First-principles data

Task: estimate the r²SCAN result for NaNi2In2 (space group C2/m).
Answer: Debye temperature Θ_D from the average sound velocity 234.0 K

Q: What does HSE give for Nb3Ni2AgAl15 (space group Cm)?
A: The formation energy from the elements is -0.2 eV atom⁻¹.

Q: What does HSE give for RbLiPbF6 (space group P312)?
A: The crystallographic density D_x is 4.245 g/cm^3, the average nearest-neighbour interatomic distance is 2.156 angstrom, the a-axis length is 5.515 angstrom, the unit-cell edge length c is 6.142 angstrom and the average Pb-site bond length (6 nearest neighbors) is 2.070 angstrom.

Q: What does r²SCAN give for As2TeO6 (space group Aea2)?
A: The average electron effective mass is 0.58 mₑ.

Q: What does rev-vdW-DF2 give for AsGaO3 (space group P4mm)?
A: The mean atomic volume is 12 A^3/atom.

Q: What does r²SCAN give for Mg4Mo3WN8 (space group Imm2) (biaxially strained by -3% in the (001) plane)?
A: The harmonic mean of the directional hole effective masses is 0.361 mₑ, the strain-induced change in total energy is 36.09 meV atom⁻¹ and the mean in-plane stress σ_∥ (positive = tensile) is -20.63 GPa.

Task: estimate the GW (G₀W₀@PBE) result for MgTe (space group F-43m).
Answer: theoretical lowest direct band-gap energy E_dir 3.711 eV
In experiments on it, the band gap is 3.5 eV (quoted in the Experimental column of Table 1).

Q: What does DFT-LDA give for Ga8Se5S3 (space group P3m1)?
A: The harmonic mean of the directional hole effective masses is 0.339 mₑ.